Simulation summary

According to r2SCAN+D3(BJ)-ATM, La<sub>2</sub>O<sub>7</sub>Si<sub>2</sub> (P2<sub>1</sub>/m) has a calculated band gap of 5.5 eV.

At the PBE+D3(BJ) level, Hf<sub>3</sub>S<sub>4</sub>Se<sub>2</sub> (P-1) shows a formation energy of -1.6 eV/atom.

At the GGA-PBEsol level, GeO<sub>4</sub>Zr (P2<sub>1</sub>/m) (at 6 GPa) (remark: doubtful: it relaxed to a cell whose proportions differ from the given one's by over 8%) shows a volume of 11 Å³/atom. When GeO4Zr (I41/a) at ambient pressure is measured, the volume is 10.41 Å³/atom (diffraction).

According to GGA-PBEsol, ordered AlSb<sub>0.8</sub>As<sub>0.2</sub> (I-4) has a density of 4.165 g/cm³, a mean distance to the nearest neighbour of 2.568 Å, a lattice constant a of 9.576 Å, a lattice constant c of 6.059 Å and a mean distance from the Sb site to its 4 nearest neighbours of 2.661 Å.

According to SevenNet-0 (machine-learned potential), NiRu (R-3m) (ε<sub>biax</sub> = +1% in the (0001) plane) has an energy relative to the unstrained cell of 3.642 meV/atom and a mean in-plane stress, positive in tension of 4.575 GPa.

At the r2SCAN+D3(BJ) level, PbHg2SnO5 (P3m1) shows a formation energy of -0.8 eV/atom.

At the PW91 level, O<sub>3</sub>PbZr (P4mm) (ε<sub>biax</sub> = -2% in the (001) plane) shows an electron effective mass of 0.33 m_e.

According to PET-OMat-S (machine-learned potential), HfNSi (Cmmm) (remark: without LO-TO splitting) has a highest zone-center phonon of 679 cm-1.

According to HSEsol, Al3AsSb2 (Imm2) has a calculated smallest direct gap of 1.733 eV.

At the r²SCAN level, F<sub>7</sub>Fe<sub>2</sub>KNa (Imm2) shows a calculated gap between filled and empty bands at the mesh's k-points, which can be wider than the band gap (0 if under 0.1 eV) of 0.00 eV.

At the GGA-PBEsol level, MgO<sub>6</sub>Zn<sub>5</sub> (R3) (+3% (10-10) biaxial strain, out-of-plane dimension fixed) shows a mean distance to the nearest neighbour of 2.009 Å, a shortest distance from Mg to its first shell of neighbours of 2.006 Å and a longest distance from Mg to its first shell of neighbours of 2.020 Å.

According to GLLB-SC, In2GaAlN4 (Cm) (+1.5% uniaxial strain along [100]) has a hole mass (harmonic mean over directions) of 0.370 m_e.

At the GGA-PBEsol level, Nb<sub>3</sub>NiSe<sub>6</sub> (P6<sub>3</sub>22) (remark: not the ground state) shows a density of 7.182 g/cm³, a mean distance to the nearest neighbour of 2.492 Å, a lattice constant a of 5.959 Å, a lattice constant c of 12.20 Å and a mean distance from the Ni site to its 6 nearest neighbours of 2.454 Å.

According to optB88-vdW, ordered Al<sub>0.25</sub>In<sub>0.75</sub>P (P-43m) (+2% axial strain in the [110] direction) has an electron effective mass of 0.10 m_e.

At the GGA-PBE level, PtPdGeSi (Pmn21) (+2% uniaxial strain along [001]) shows a longest distance from Si to its first shell of neighbours of 2.627 Å and a mean transverse strain of -0.692 %.

According to GGA-PBE, Ag<sub>8</sub>AuIn<sub>2</sub>Sb (Amm2) (ε<sub>biax</sub> = +0.8% in the (001) plane) has a lattice constant a of 4.219 Å, a lattice constant b of 6.204 Å, a lattice constant c of 18.00 Å, a density of 9.948 g/cm³, a mean distance to the nearest neighbour of 2.909 Å and a shortest distance from Sb to its first shell of neighbours of 2.915 Å.

At the PET-OMat-S (machine-learned potential) level, As<sub>2</sub>CoNiSi<sub>2</sub> (R3m) (remark: doubtful: it relaxed to a cell whose proportions differ from the given one's by over 8%) shows a bulk modulus of 134 GPa.

At the GGA-PBE level, Li<sub>5</sub>O<sub>5</sub>Ta (C2/m) (+1.5% strain along [100], no Poisson relaxation) shows an energy relative to the unstrained cell of 1.116 meV/atom and a uniaxial stress, positive in tension of 2.371 GPa.

According to r²SCAN, O<sub>8</sub>ScSi<sub>2</sub>Ta (I-4m2) (remark: doubtful: it includes the strain energy of another functional's geometry) has a formation energy of -3.2 eV/atom.

According to PET-OMat-S (machine-learned potential), GdRu<sub>2</sub> (Fd-3m) (ε<sub>biax</sub> = +2.4% in the (001) plane) has an energy relative to the unstrained cell of 2.997 meV/atom and a mean in-plane stress, positive in tension of 1.240 GPa.

According to r²SCAN, PbTe<sub>3</sub>Tl<sub>4</sub> (I4/mcm) has a formation energy of -0.4 eV/atom.

According to GGA-PBEsol, Br<sub>6</sub>K<sub>2</sub>ScTl (Fm-3m) (at 2 GPa) has an electron effective mass of 0.94 m_e.

At the GGA-PBEsol level, Cs<sub>2</sub>FH (R-3m) (+2.4% strain along [0001], no Poisson relaxation) shows a calculated band gap of 2.9 eV.

According to r²SCAN, tetragonal Pb2HfNbO6 (P4/mmm) has a volume of 14 Å³/atom.

According to GGA-PBE, DyPtBi (F-43m) has a density of states within about 0.2 eV of the Fermi level of 2.683 states/eV per atom, a mean Fermi velocity of 0.571 10⁵ m/s, a spin polarisation near the Fermi level of -91.56 % and a largest spin moment on one atom of 4.743 μB.

At the PBE+D3(BJ) level, SnPt2S6 (P-31m) (-2% biaxial strain in the (0001) plane) (remark: doubtful) shows a hole mass (harmonic mean over directions) of 0.933 m_e.

According to GGA-PBE, C<sub>2</sub>NbZr (P4/mmm) (keeping the TiNbC<sub>2</sub> lattice) has a density of states within about 0.2 eV of the Fermi level of 0.287 states/eV per atom and a mean Fermi velocity of 7.045 10⁵ m/s.

According to PBE+D3(BJ), tetragonal AgI (remark: without LO-TO splitting) has a highest zone-center phonon of 124 cm-1. When AgI (P63mc) is measured, the highest zone-centre phonon is 112 cm⁻¹ (nanostructure, Raman scattering).

At the PBE+D3(BJ)+SOC level, CdMgBr2I2 (Pmm2) shows a calculated smallest direct gap of 2.188 eV.

According to GGA-PBEsol, C<sub>3</sub>Ge<sub>5</sub> (Amm2) (at 5 GPa) has a calculated band gap of 0.0 eV.

According to DFT-LDA, H<sub>2</sub>O<sub>5</sub>SZn (P-1) (ε<sub>biax</sub> = -3.6% in the (100) plane) has a calculated smallest direct gap of 4.665 eV.

At the GGA-PBE level, zincblende AlN (ε<sub>biax</sub> = -1% in the (111) plane) shows a lattice constant a of 4.382 Å, a density of 3.235 g/cm³, a mean distance to the nearest neighbour of 1.895 Å, a shortest distance from N to its first shell of neighbours of 1.895 Å, a longest distance from N to its first shell of neighbours of 1.905 Å and a strain normal to the (111) plane of 0.350 %. In experiments on unstrained AlN (P63mc), the density is 3.3 g/cm³ (ceramic, AlN > 97%). In experiments on unstrained AlN (zincblende, F-43m), a = 4.38 Å (metastable polytype).